First-principles data

DFT-HSE06 run on HfTiRh6 [No. 123] finished: heat of formation = -0.85 eV atom⁻¹
TM run on Cu3TaSSe3 [R3m] (remark: doubtful: it includes the strain energy of another functional's geometry) finished: heat of formation = -0.47 eV atom⁻¹
DFT-r2SCAN run on Au6CdAg [Cmmm] finished: heat of formation = -0.11 eV atom⁻¹
DFT-HSE06 run on V5Al [Cmmm] finished: heat of formation = -0.17 eV atom⁻¹
r²SCAN+rVV10 run on Ni4AlGe3 [No. 229] finished: heat of formation = -0.16 eV atom⁻¹
revTPSS run on CaNi3In2 [No. 191] (remark: doubtful: it includes the strain energy of another functional's geometry) finished: heat of formation = -0.15 eV atom⁻¹
LAK run on ZnIn2S2Se2 [No. 5] (remark: doubtful: it includes the strain energy of another functional's geometry) finished: heat of formation = -0.87 eV atom⁻¹
DFT-PBEsol run on SrMgTi2O6 [No. 225] finished: heat of formation = -2.95 eV atom⁻¹
optB86b-vdW run on InGa2Al3As4BiSb [No. 8] (remark: doubtful: it includes the strain energy of another functional's geometry) finished: heat of formation = -0.20 eV atom⁻¹
DFT-PBEsol run on stannite-type Cu2CdSiTe4 finished: heat of formation = -0.13 eV atom⁻¹
DFT-PBEsol run on Rb3InH6 [No. 225] finished: heat of formation = -0.09 eV atom⁻¹
optB88-vdW run on Li2AgBiI6 [No. 146] (remark: doubtful: it includes the strain energy of another functional's geometry) finished: heat of formation = -1.03 eV atom⁻¹
RPA@r²SCAN run on Co3AlGa2 [No. 164] finished: heat of formation = -0.33 eV atom⁻¹
MACE-MPA-0 (machine-learned potential) run on CuCoP [No. 216] finished: heat of formation = -0.25 eV atom⁻¹
DFT (LDA) run on ScCu2GaO4 [P-3m1] finished: heat of formation = -2.06 eV atom⁻¹
DFT (LDA) run on beta-Si3N4 [P63/m] finished: heat of formation = -1.47 eV atom⁻¹; vs measured: formation enthalpy = -828 kJ/mol (powder, 298.15 K, fluorine combustion calorimetry)
PET-OMAD-S (machine-learned potential) run on PbGe5 [No. 115] finished: heat of formation = 0.12 eV atom⁻¹
DFT-PBEsol run on Rb2CdF2Cl2 [No. 139] finished: heat of formation = -2.12 eV atom⁻¹
DFT-HSE06 run on Hf3Zr3C [P1] finished: heat of formation = -0.29 eV atom⁻¹
r²SCAN+rVV10 run on TlCdInI6 [No. 149] finished: heat of formation = -0.89 eV atom⁻¹
DFT-HSE06 run on Fr2Ga2Bi2O [No. 12] finished: heat of formation = -0.66 eV atom⁻¹
LAK run on CoNi2In3 [No. 123] (remark: doubtful: it includes the strain energy of another functional's geometry) finished: heat of formation = 0.07 eV atom⁻¹
DFT-r2SCAN run on HgZnSe2 [No. 115] finished: heat of formation = -0.53 eV atom⁻¹
vdW-DF2 run on InGa5BAs7 [No. 160] (remark: doubtful: it includes the strain energy of another functional's geometry) finished: heat of formation = -0.08 eV atom⁻¹
DFT (LDA) run on K2BeGeTe4 [No. 82] finished: heat of formation = -0.54 eV atom⁻¹
SevenNet-0 (machine-learned potential) run on Ti3C2Ta [No. 194] finished: heat of formation = -0.65 eV atom⁻¹
PBEsol+D3(BJ) run on LiLaNBr [No. 160] (remark: doubtful: it includes the strain energy of another functional's geometry) finished: heat of formation = -1.53 eV atom⁻¹
DFT-HSE06 run on Mg4AuCu [No. 97] finished: heat of formation = -0.29 eV atom⁻¹
AM05 run on ScZr2Ga6 [P6/mmm] (remark: doubtful: it includes the strain energy of another functional's geometry) finished: heat of formation = -0.56 eV atom⁻¹
DFT-r2SCAN run on Ca3SiO [Imma] finished: heat of formation = -1.64 eV atom⁻¹
SOGGA11 run on SrMg2CuGa [No. 107] finished: heat of formation = -0.26 eV atom⁻¹
PET-MAD-S 1.6 (machine-learned potential) run on Hf4AsGaN2 [P-6m2] finished: heat of formation = -1.30 eV atom⁻¹